Calculated properties

PdPtZr2 in Cmmm by PET-MAD-S 1.6 (machine-learned potential) → VRH shear modulus G 35.78 GPa, E_VRH 98.41 GPa, Poisson's ratio (Voigt–Reuss–Hill average) 0.375, polycrystalline P-wave velocity 4.064 km s⁻¹, transverse acoustic velocity v_T in polycrystalline form 1.815 km s⁻¹, Debye temperature derived from elastic moduli 230.5 K
NiAs-type magnesium selenide in P6_3/mmc by RPA@r²SCAN → total energy per atom referenced to the zinc-blende (B3) structure 4.23 meV per atom
GaYI4 in C2/m by TPSS → calculated minimum vertical band gap 1.253 eV
AuAgIr2Lu4C2 in I4/mmm by PBEsol+SOC → density of states within about 0.2 eV of the Fermi energy 0.278 states/eV per atom
PtSn2S3Se3 in Cm, 2 GPa by rVV10 (remark: without LO-TO splitting) → top zone-centre optical mode 306 cm⁻¹
Ca5S4Se in C2/m by PET-OMat-S (machine-learned potential) → VRH shear modulus G 36.85 GPa, E_VRH 89.50 GPa, Poisson's ratio (Voigt–Reuss–Hill average) 0.214, polycrystalline P-wave velocity 5.994 km s⁻¹, transverse acoustic velocity v_T in polycrystalline form 3.615 km s⁻¹, Debye temperature derived from elastic moduli 412.5 K
GaAs in Cmc21 by MACE-MPA-0 (machine-learned potential) → mean atomic volume 23.7 Å3/atom; vs lab value: GaAs (F-43m): volume 22.59 Å³/atom (diffraction)
Zn2Cu4SiGeS8 in Pm by BEEF-vdW → calculated minimum vertical band gap 0.991 eV
YSc2 in R-3m by optPBE-vdW → formation energy per atom 0.04 eV atom⁻¹
Be2Ca3BaN4 in Amm2 by DFT-r2SCAN → directionally averaged hole effective mass (harmonic mean) 0.672 mₑ, maximum zone-centre phonon frequency ω_max of the modelled cell 1252 cm⁻¹, mixing enthalpy with respect to I4/mmm Ba2BeN2 and I4/mmm Ca2BeN2 99.56 meV per atom
CuPd in P3m1 by DFT-PBEsol → product of resistivity and electron mean free path in the ab plane 6.481 10⁻¹⁶ Ω m², ρλ along the c-axis 13.91 10⁻¹⁶ Ω m²
Mg5SSeTe3 in R3m by r²SCAN+D3(BJ)-ATM → formation energy per atom -1.21 eV atom⁻¹
MoZrTa2P4 in Pmm2 by DFT-HSE06 → calculated energy band gap 0.00 eV
Hf3Ca2O8 in C2/m, +2.25% [100]/[010] shear strain by MACE-MPA-0 (machine-learned potential) → strain energy per atom 0.693 meV per atom, shear component of the stress tensor 0.688 GPa
SnPdZr in P6_3/mmc by DFT-PBEsol → mean atomic volume 18.8 Å3/atom; vs lab value: SnPdZr (F-43m): volume 21.05 Å³/atom (diffraction)
4H-germanium carbide by PBEsol on HSE06 bands+SOC → one-third of the trace of the electron mobility tensor at 300 K 461.7 cm² V⁻¹ s⁻¹, basal-plane electron mobility at 300 K 511.0 cm² V⁻¹ s⁻¹, μ_e along c at 300 K 363.2 cm² V⁻¹ s⁻¹, μ_h (300 K, directional average) 270.0 cm² V⁻¹ s⁻¹, mobility of holes parallel to the basal plane at T = 300 K 286.6 cm² V⁻¹ s⁻¹, 300 K hole mobility along the crystallographic c axis 236.8 cm² V⁻¹ s⁻¹
SnPd in P6_3/mmc by rVV10 → calculated energy band gap 0.00 eV; vs lab value: SnPd (B31, Pnma): band gap 0 eV (a metal, no gap)
Mg4RhPd2Au in R-3m by DFT-r2SCAN → density of states within about 0.2 eV of the Fermi energy 0.401 states/eV per atom
BaPdSi2 in R-3m by DFT-r2SCAN → crystallographic density D_x 5.513 g/cm3, mean nearest-neighbour distance 2.711 Å, lattice constant a 4.167 Å, cell parameter along the c axis 18.03 Å, avg. NN distance at the Pd site (6 neighbors) 2.498 Å
Nb4TiTaSi4 in P4/m, (001) plane strained biaxially by +1% by DFT-HSE06 → calculated energy band gap 0.00 eV
rhombohedral potassium niobium oxide in R3m, ε_[1-100] = +0.75%, uniaxial by DFT-HSE06 (remark: doubtful: the cells may differ in a second way, such as a distortion that only some of them made, so their differences needn't come from the stated change) → calculated minimum vertical band gap 4.613 eV
Ga2Mg2Ca in I4/mmm by PET-OMat-S (machine-learned potential) → wavenumber of the lowest-lying optical phonon at the Brillouin zone centre (negative if imaginary) 95.54 cm⁻¹
ZnAuHf4 in Cmmm by DFT-HSE06 → wavenumber of the lowest-lying optical phonon at the Brillouin zone centre (negative if imaginary) 62.91 cm⁻¹
TiSnS4 in I-4, on the lattice of HfSnS4 by DFT-r2SCAN → calculated minimum vertical band gap 1.476 eV
TaNbPd2 in P4/mmm by DFT-r2SCAN (remark: without LO-TO splitting) → top zone-centre optical mode 224 cm⁻¹
SrGeTa2O8 in C2/m by DFT-r2SCAN (remark: doubtful) → electron effective mass 1.86 mₑ
Al4FeMn3 in P4/mmm by HSE03 (remark: doubtful: it relaxed to a cell whose proportions differ from the given one's by over 8%) → mean atomic volume 14.9 Å3/atom
AuZr in P4/nmm by DFT-PBEsol → density of states within about 0.2 eV of the Fermi energy 0.531 states/eV per atom, average Fermi velocity 5.069 10⁵ m/s, VRH shear modulus G 63.44 GPa, E_VRH 166.0 GPa, elastic stiffness c11 194.4 GPa, elastic stiffness c12 121.0 GPa
boron monoselenide in R-3m by PBEsol on HSE06 bands+SOC (remark: doubtful) → μ_e along c at 300 K 382.0 cm² V⁻¹ s⁻¹, μ_h (300 K, directional average) 293.8 cm² V⁻¹ s⁻¹, 300 K hole mobility along the crystallographic c axis 518.2 cm² V⁻¹ s⁻¹
YHfPt4Ge2 in P-6m2 by DFT-r2SCAN → density of states within about 0.2 eV of the Fermi energy 0.177 states/eV per atom
V4WTa in Cmmm by vdW-DF2 → density of states within about 0.2 eV of the Fermi energy 1.387 states/eV per atom
BiInK2Br6 in R3 by DD-r²SCANH → calculated energy band gap 3.40 eV